| Formula | Space group | Case | observed | Theory | Remark | Result |
|---|---|---|---|---|---|---|
| SnSiGe2 | P3m1 | -2.4% uniaxial strain along [11-20] | - | PET-MAD-S 1.6+D3(BJ) (machine-learned potential) | - | cell volume per atom 24.5 Å3/atom |
| rutile SnO2 | P42/mnm | +2% biaxial strain in the (001) plane, other dimensions held | unstrained SnO2 (rutile, P42/mnm): band gap = 3.54 eV (298 K, direct) | HSEsol | - | theoretical bandgap 1.90 eV |
| orthorhombic ordered Zr$_{0.5}$Ti$_{0.5}$C | Pmmn | - | - | MACE-MPA-0 (machine-learned potential) | - | cell volume per atom 11.8 Å3/atom |
| trigonal Cu$_5$AuI$_6$ | P3m1 | - | - | GFN1-xTB (tight binding) | - | electron effective mass 0.23 m_e |
| hexagonal Hf$_2$NCl | P-6m2 | - | - | DFT (LDA) | - | theoretical bandgap 0.00 eV |
| cubic ordered Sn$_{0.5}$Ge$_{0.5}$ | F-43m | at p = 4.5 GPa | - | DFT (LDA) | without LO-TO splitting | ω$_{max}$(Γ) 254 cm⁻¹ |
| SnSi11 | Cm | at 2 GPa | - | DFT-r2SCAN | - | cell volume per atom 22.4 Å3/atom |
| GaInSTe$_2$ | - | free-standing 2D crystal | - | DFT-PBEsol | doubtful | WF 4.92 eV |
| Sb4SSe2Te3 | Cm | +2% biaxial strain in the (001) plane | - | PET-OMAD-S+D3(BJ) (machine-learned potential) | - | energy difference ΔE with respect to the unstrained lattice 3.373 meV per atom; average in-plane stress (tensile positive) 0.955 GPa |
| trigonal Al$_2$NiCo | P3m1 | - | - | DFT-PBEsol | - | DOS within ~0.4 eV of E$_F$ 0.751 states/eV per atom; spin polarization near E$_F$ -25.51 %; maximum site-projected spin moment 1.765 μ_B |
| orthorhombic MnLi$_3$Rb$_2$O$_4$ | Ibam | - | - | PBE+U | - | length of lattice vector a 5.105 Å; b 10.15 Å; c-axis lattice parameter 11.16 Å |
| orthorhombic WSnO$_5$ | Pmc2$_1$ | - | - | GLLB-SC | - | theoretical bandgap 4.46 eV |
| cubic TiBaO$_3$ | - | -1.2% (001) biaxial strain | - | PW91 | doubtful | hole effective mass m$_h$* harmonically averaged over directions 1.217 m_e |
| trigonal In$_3$PAs$_2$ | P3m1 | - | - | GFN1-xTB (tight binding) | - | cell volume per atom 27.5 Å3/atom |
| rock-salt PbTe | Fm-3m | - | volume = 33.61 Å³/atom (298 K, diffraction) | DFT (LDA) | - | cell volume per atom 32.6 Å3/atom |
| cubic NiSi | P2$_1$3 | same cell size and shape as IrSi | NiSi (Pnma): highest zone-centre phonon = 398 cm⁻¹ (film, Raman scattering at room temperature) | SevenNet-l3i5 (machine-learned potential) | without LO-TO splitting | ω$_{max}$(Γ) 389 cm⁻¹ |